[r²SCAN] L12 AlCu3: electronic density of states near the Fermi level (within about 0.2 eV) = 0.283 states/eV per atom, average electron speed at the Fermi level = 11.08 10⁵ m/s, Hill-averaged shear modulus G_H = 50.23 GPa, VRH Young's modulus = 135.4 GPa, elastic stiffness coefficient c11 = 171.1 GPa, elastic stiffness coefficient c12 = 137.6 GPa [experiment: AlCu3 (bcc, Im-3m): Young's modulus = 81.4 GPa (polycrystal, 873 K)]
[LDA] BiCuSr (P-6m2): electronic density of states near the Fermi level (within about 0.2 eV) = 0.268 states/eV per atom, average electron speed at the Fermi level = 3.845 10⁵ m/s
[MS0] NiCuAg8 (Cmmm): electronic density of states near the Fermi level (within about 0.2 eV) = 0.314 states/eV per atom
[LDA] PdCu2Ag (P4/mmm), on the lattice of PdCu2In (remark: doubtful): electronic density of states near the Fermi level (within about 0.2 eV) = 0.316 states/eV per atom
[mBEEF] InZrY2O (P4/mmm): electronic density of states near the Fermi level (within about 0.2 eV) = 0.593 states/eV per atom
[HISS] InMg3N3 (P4/mmm): electronic density of states near the Fermi level (within about 0.2 eV) = 0.275 states/eV per atom, Hill-averaged shear modulus G_H = 34.09 GPa, VRH Young's modulus = 92.47 GPa, elastic stiffness coefficient c11 = 144.7 GPa, elastic stiffness coefficient c12 = 109.2 GPa, elastic stiffness coefficient c13 = 42.73 GPa
[LDA (VWN)] ZrTiSe4 (P2/m): electronic density of states near the Fermi level (within about 0.2 eV) = 0.239 states/eV per atom
[vdW-DF3-opt2] PdAg3 (P63/mmc): electronic density of states near the Fermi level (within about 0.2 eV) = 0.283 states/eV per atom, ΔE (vs. Pm-3m phase) = 6.18 meV per atom
[HISS] Sc2GeTe (R3m): electronic density of states near the Fermi level (within about 0.2 eV) = 0.077 states/eV per atom
[GGA-PBEsol] Zr4AlC2Sb (P-6m2): electronic density of states near the Fermi level (within about 0.2 eV) = 0.373 states/eV per atom, Hill-averaged shear modulus G_H = 82.09 GPa, VRH Young's modulus = 205.3 GPa, elastic stiffness coefficient c11 = 230.5 GPa, elastic stiffness coefficient c12 = 88.40 GPa, elastic stiffness coefficient c13 = 88.82 GPa
[AM05] Y3ZnC (Pm-3m) (remark: doubtful: the average over energy may be far from the value at the Fermi level itself, and can even change the other way): electronic density of states near the Fermi level (within about 0.2 eV) = 1.350 states/eV per atom
[HSE] Sc3PtGa2Al3 (P-62m): electronic density of states near the Fermi level (within about 0.2 eV) = 0.185 states/eV per atom
[HSE] Zr6Si2P (P-62m), on the lattice of Zr6Al2P: electronic density of states near the Fermi level (within about 0.2 eV) = 0.291 states/eV per atom
[GGA-PBEsol] delafossite PdCoO2 (R-3m), +3.6% shear strain between [11-20] and [0001]: electronic density of states near the Fermi level (within about 0.2 eV) = 0.192 states/eV per atom, average electron speed at the Fermi level = 4.432 10⁵ m/s, free-carrier plasma energy averaged over all directions = 3.547 eV, bulk resistivity × MFP, directional mean = 22.59 10⁻¹⁶ Ω m², total energy per atom referenced to zero strain = 2.528 meV per atom, shear stress τ = 2.232 GPa [experiment: PdCoO2 (R-3m): plasma energy = 0.285 eV (along c, at room temperature, from a fit to reflectance spectra, on a single crystal)]
[SCAN] NiMg5 (P4/mmm): electronic density of states near the Fermi level (within about 0.2 eV) = 0.431 states/eV per atom
[r2SCAN+SOC] Ga3Zn3Hf (R-3m), on the lattice of VZn3Ga3: electronic density of states near the Fermi level (within about 0.2 eV) = 0.254 states/eV per atom